{"compound": "Ca2TiSnO6", "space_group": "No. 123", "method": "DFT-PBEsol", "directional harmonic mean hole mass ⟨1/m_h*⟩⁻¹ [m₀]": 1.165}
{"compound": "SnPbSSe", "system": "free-standing 2D crystal, +0.75% in-plane biaxial strain", "method": "DFT (LDA)", "CBM effective mass [m₀]": 0.13}
{"compound": "ZrPtGe", "space_group": "No. 216", "method": "DFT-PBEsol", "static dielectric constant κ": 20.7}
{"compound": "chromium sulfide bromide", "space_group": "No. 59", "method": "vdW-DF", "largest local magnetic moment (spin contribution) [μ_B]": 2.966, "observed": "ordered moment 3.09 μB (orthorhombic FeOCl-type, for Cr, 1.8 K, neutron powder diffraction)"}
{"compound": "lithium nickel oxide", "space_group": "No. 123", "system": "under biaxial strain of +1.5% in the (110) plane", "method": "DFT-PBE", "remark": "doubtful", "mean in-plane normal stress in the tension-positive convention [GPa]": 4.800}
{"compound": "Ga2AlAs3", "space_group": "No. 44", "system": "+0.8% [010] uniaxial strain", "method": "PBEsol+D3(BJ)", "strain-induced change in total energy [meV per atom]": 0.482, "tension-positive uniaxial stress [GPa]": 0.881}
{"compound": "spinel CdCr2Se4", "space_group": "Fd-3m", "method": "DFT-PBE", "largest local magnetic moment (spin contribution) [μ_B]": 2.997, "Hill-averaged Poisson ratio": 0.332, "longitudinal wave speed c_L in a polycrystal [km s⁻¹]": 4.257, "transverse wave speed c_T in a polycrystalline solid [km s⁻¹]": 2.136, "θ_D^el [K]": 251.1, "observed": "Debye temperature 360 K (spinel, 90 K)"}
{"compound": "SiGe2", "space_group": "P3m1", "method": "DFT-PBEsol", "atomic volume [Å3/atom]": 21.8}
{"compound": "K5AgTe3", "space_group": "P-62m", "system": "on the lattice of K5AgSe3", "method": "PW91", "theoretical minimum direct band gap [eV]": 1.446}
{"compound": "In4C2Ge", "space_group": "No. 160", "method": "rev-vdW-DF2", "atomic volume [Å3/atom]": 20.8}
{"compound": "ordered Ba0.5Sr0.5Zr0.5Ti0.5O3", "space_group": "No. 47", "method": "DFT-PBEsol", "formation energy [eV atom⁻¹]": -3.32}
{"compound": "BiSbSe2Te", "space_group": "P2/m", "method": "r²SCAN+D3(BJ)", "atomic volume [Å3/atom]": 29.8}
{"compound": "TaSiC2", "space_group": "No. 156", "method": "PET-MAD-S 1.6 (machine-learned potential)", "remark": "without LO-TO splitting", "top zone-centre optical mode [cm^-1]": 846}
{"compound": "aluminum niobate", "space_group": "No. 14", "system": "pressurized to 6 GPa", "method": "DFT-PBEsol", "remark": "doubtful", "CBM effective mass [m₀]": 1.10}
{"compound": "VNbN2", "space_group": "No. 156", "system": "pressurized to 3 GPa", "method": "DFT-PBE", "electronic density of states near the Fermi level (within about 0.2 eV) [states/eV per atom]": 0.539, "Fermi velocity averaged over the Fermi surface [10⁵ m/s]": 2.673}
{"compound": "ScPb2SbO6", "space_group": "No. 123", "method": "DFT (r2SCAN)", "directional harmonic mean hole mass ⟨1/m_h*⟩⁻¹ [m₀]": 0.645}
{"compound": "PbRhAs2", "space_group": "No. 160", "system": "pressurized to 4 GPa", "method": "DFT-PBE", "remark": "doubtful: it relaxed to a cell whose proportions differ from the given one's by over 8%", "electronic density of states near the Fermi level (within about 0.2 eV) [states/eV per atom]": 0.591, "Fermi velocity averaged over the Fermi surface [10⁵ m/s]": 5.272}
{"compound": "LuHg", "space_group": "No. 221", "system": "at the lattice parameters of LaHg", "method": "WC+SOC", "theoretical energy band gap [eV]": 0.00}
{"compound": "YAlN2", "space_group": "No. 166", "method": "PET-OMAD-S (machine-learned potential)", "G_H [GPa]": 94.39, "Young's modulus (Voigt–Reuss–Hill average) [GPa]": 244.7, "elastic constant C11 [GPa]": 346.6, "elastic constant C12 [GPa]": 152.5, "elastic constant C13 [GPa]": 94.96, "elastic constant C33 [GPa]": 422.7}
{"compound": "rutile titanium dioxide", "space_group": "No. 136", "system": "under biaxial strain of +0.5% in the (001) plane", "method": "GFN1-xTB (tight binding)", "atomic volume [Å3/atom]": 9.3, "observed": "unstrained TiO2 (P42/mnm): volume 10.41 Å³/atom (diffraction)"}
{"compound": "MgLaAlO4", "space_group": "I4mm", "method": "mBJ", "directional harmonic mean hole mass ⟨1/m_h*⟩⁻¹ [m₀]": 2.323}
{"compound": "copper tungsten sulfide", "system": "free-standing 2D crystal, uniaxially strained in-plane by +2%, normal to a shortest lattice vector", "method": "PET-OMat-S (machine-learned potential)", "strain-induced change in total energy [meV per atom]": 2.708, "2D uniaxial stress σ (positive in tension) [N/m]": 1.010}
{"compound": "tetragonal tungsten disilicide", "space_group": "No. 139", "system": "under uniaxial strain of +2.4% in the [110] direction, other dimensions fixed", "method": "PET-OMAD-S (machine-learned potential)", "strain-induced change in total energy [meV per atom]": 10.02, "tension-positive uniaxial stress [GPa]": 9.720}
{"compound": "Eu2SrP2O8", "space_group": "R-3m", "method": "DFT-PBEsol", "atomic volume [Å3/atom]": 12.5}